Simulation summary

## Nb2CuC (No. 166)
HSE06 results
DOS within ~0.2 eV of E_F: 0.472 states/eV per atom
⟨v_F⟩: 4.905 10⁵ m/s
shear modulus (VRH average): 94.57 GPa
Hill-averaged Young's modulus: 239.3 GPa
C11: 346.8 GPa
C12: 99.46 GPa

## CrAu2 (No. 194)
HSE06 results
remark: not the ground state
average volume per atom: 17.6 Å³ per atom

## Ir5RhSi4 (No. 12), +3.6% (001) biaxial strain
r²SCAN results
lowest q = 0 optical phonon frequency ν_opt (minus sign if imaginary): 55.85 cm-1

## YScAlN3 (C2/m)
SCAN+rVV10 results
remark: doubtful: it includes the strain energy of another functional's geometry
E_form: -1.78 eV atom⁻¹

## Mg2PtCu (No. 65), lattice parameters set to Mg2PtPd values
r2SCAN+SOC results
remark: doubtful
⟨v_F⟩: 8.379 10⁵ m/s

## Ta2Nb2Au (No. 12)
HSE06 results
average volume per atom: 17.8 Å³ per atom

## MgCdS2 (No. 115)
PBEsol on HSE06 bands with spin–orbit coupling results
one-third of the trace of the electron mobility tensor at 300 K: 249.3 cm2/V·s
in-plane (basal) electron mobility at 300 K: 252.3 cm2/V·s
μ_e,∥c (300 K): 243.2 cm2/V·s
average electron mobility in the strained plane at 300 K: 252.3 cm2/V·s
μ_n (300 K, normal to strain plane): 243.2 cm2/V·s
direction-averaged hole drift mobility at 300 K: 19.12 cm2/V·s

## IrGe (No. 62)
SevenNet-0 (machine-learned potential) results
E_form: -0.35 eV atom⁻¹
measured: formation enthalpy -66.21 kJ/mol (direct synthesis calorimetry)

## Zn2SSe (No. 122), -1% (110) biaxial strain
MACE-MPA-0 (machine-learned potential) results
average volume per atom: 21.7 Å³ per atom

## Ba2LiAuAs2 (P-6m2), +2% biaxial strain in the (10-10) plane
LDA results
DOS within ~0.2 eV of E_F: 0.026 states/eV per atom

## ZrRu2Sn (No. 225), -0.5% (001) biaxial strain
HSE06 results
remark: without LO-TO splitting
maximum zone-center phonon frequency (no LO-TO splitting): 229 cm-1

## In3Al4Sb7 (No. 160)
r²SCAN results
lowest q = 0 optical phonon frequency ν_opt (minus sign if imaginary): 24.62 cm-1

## InAl3P2As2 (No. 160), (0001) biaxial strain, ε_∥ = +2%, ε_⊥ = 0
r2SCAN+D3(BJ)-ATM results
mean high-frequency relative permittivity: 8.484
n_avg (long-wavelength limit, mean over directions): 2.913

## TlCdInI6 (No. 149)
LDA results
remark: doubtful: it relaxed to a cell whose proportions differ from the given one's by over 8%
reciprocal of the direction-averaged inverse hole effective mass: 0.845 m₀
highest zone-center phonon frequency of the computed cell: 150.0 cm-1

## ZrTiTe4 (No. 10), +1.2% (100) biaxial strain
LDA+SOC results
DOS within ~0.2 eV of E_F: 0.433 states/eV per atom

## SnSe (No. 42)
LDA results
remark: doubtful
lowest q = 0 optical phonon frequency ν_opt (minus sign if imaginary): 38.58 cm-1